First-principles data

Compound, Space group, Case, Functional, Unit-cell edge length c [angstrom], D_calc [g cm⁻³], Mean NN distance [angstrom], Shortest bond length from O to its first coordination sphere [angstrom], Longest O–X distance (X = first-shell neighbor) [angstrom], Strain perpendicular to the (100) plane [%], lab value
LaZnPO, P4/nmm, -1% biaxial strain in the (100) plane, GGA-PBE, 8.862, 5.783, 2.419, 2.360, 2.377, 0.496, "unstrained LaZnPO (P4/nmm): a = 4.04, c = 8.91 Å"